Simulation summary

| Formula | Symmetry | System | experiment | Method | Remark | Result |
|---|---|---|---|---|---|---|
| CaMg2F6 | P-31m | - | - | DFT-r2SCAN | - | formation enthalpy -3.95 eV per atom |
| ThRu$_3$Si$_2$ | P6/mmm | wavelength: 633, thickness: 10 | - | PBE, for the best-conducting or the mean polarisation | - | lowest plasmon energy (best-conducting or mean polarization) 16.67 eV |
| LuO(OH)·H$_2$O | P2$_1$ | element: O | - | DFT-r2SCAN | - | avg. screening shift (O 1s) 2.78 eV |
| K2TiS3 | Cmcm | - | - | DFT-HSE06 | - | computed min. direct gap 2.05 eV |
| Ca$_2$ZnAl$_3$ | R$\bar{3}$m | wavelength: 633, thickness: 10 | - | PBEsol, from the optical spectrum | - | intraband plasma energy ħω_p 5.97 eV |
| Tl3Te4Br | P4/mmm | - | - | r²SCAN+rVV10 | - | magnetization M 0.00 Bohr magnetons per atom |
| ordered K$_{0.5}$Na$_{0.5}$BO$_2$ | R3 | - | - | DFT-PBEsol | without LO-TO splitting | maximum zone-center phonon frequency (no LO-TO splitting) 1529 cm⁻¹ |
| RbTl4BiTe2 | P4/mmm | element: Rb | - | PET-MAD, harmonic (on a structure that the potential relaxed and DFT didn't) | - | minimum optical mode frequency at Γ from a machine-learning force field (MLFF, imaginary modes negative) 13 cm⁻¹; highest Γ-point phonon frequency without LO-TO splitting (machine-learning potential) 105 cm⁻¹; lowest phonon frequency at cell-doubling wavevectors from a machine-learning potential (negative if imaginary) -4 cm⁻¹; largest imaginary phonon frequency from a machine-learning potential (given as negative, 0 if none) -11 cm⁻¹; phonon ω$_{max}$ (MLIP) 105 cm⁻¹ |
| K$_4$Nb$_3$SbO$_{12}$ | Cm | - | - | DFT-r2SCAN | - | D$_{calc}$ 4.89 g/cm3; cohesive energy of the solid 5.49 eV per atom |
| AlNbV$_2$O$_9$ | C2/m | - | - | DFT-r2SCAN | - | atomic volume 11.8 Å³/atom |
| β-NbH | - | - | - | PBEsol with the coupling to phonons | - | γ 1.65 mJ/(mol K²) |
| ZnBeF4 | Cmcm | - | - | DFT-HSE06 | - | computed min. direct gap 7.98 eV |
| MgHg$_2$ | I4/mmm | - | volume = 21.60 Å³/atom (diffraction) | DFT-PBE | - | atomic volume 22.8 Å³/atom |
| InIrSe | Pmn21 | - | - | PBE, of the electrons alone | - | refractive index (RI) 5.177; linear birefringence 0.976 |
| Hg$_5$Cl$_4$ | C2/m | - | - | the Wannier-Mott model (on r²SCAN's masses and permittivity) | - | exciton binding energy E$_b$ (Wannier–Mott model) 0.178 eV; exciton Bohr radius (Wannier-Mott model) 7.1 Å |
| ordered Rb$_{0.25}$K$_{0.75}$NbN$_2$ | P$\bar{4}$ | - | - | DFT-HSE06 | - | computed bandgap 3.09 eV |
| TiNiSi | F-43m | - | TiNiSi (Pnma): volume = 13.19 Å³/atom (diffraction) | DFT-r2SCAN | - | atomic volume 14.2 Å³/atom |
| NaNb$_2$CS$_2$ | P$\bar{3}$m1 | - | - | DFT-PBEsol | - | phonon-limited electrical resistivity at 300 K in the lowest-resistivity direction 41.03 μΩ cm; resistivity anisotropy ρ$_{max}$/ρ$_{min}$ 17.83; phonon contribution to the electrical resistivity at 77 K (Ziman formula) 9.32 μΩ cm; phonon-limited temperature coefficient of resistivity α (300 K) 0.37 % per K; electron mean free time in the Drude model at 300 K 5.3 fs; PBEsol plasma energy 3.95 eV |
| Rb$_2$InSn$_3$O$_8$ | R$\bar{3}$m | - | - | DFT-r2SCAN | - | atomic volume 17.8 Å³/atom |
| D022 TaPt$_3$ | - | - | - | DFT-PBEsol | - | ρ(300 K) 12.3 μΩ cm |
| Li$_2$ZrTeO$_6$ | R3 | - | - | DFT-HSE06 | - | magnetization M 0.00 Bohr magnetons per atom |
| TaC | P6$_3$/mmc | - | TaC (Fm-3m): formation enthalpy = -144.7 kJ/mol (298 K) | DFT-r2SCAN | - | formation enthalpy -0.64 eV per atom |
| CsMoO$_2$(AsO$_4$) | Fddd | - | - | r²SCAN with independent particles and HSE06's gap, at 589 nm | - | double refraction at 589 nm (if that is longer than the direct-gap wavelength) 0.093; refractive index at 589 nm (for photon energies below the direct gap) 1.91 |
| Ga$_3$Si$_2$HSe$_3$ | P$\bar{3}$m1 | - | - | r²SCAN+rVV10 | - | D$_{calc}$ 4.18 g/cm3; cohesive energy of the solid 3.68 eV per atom |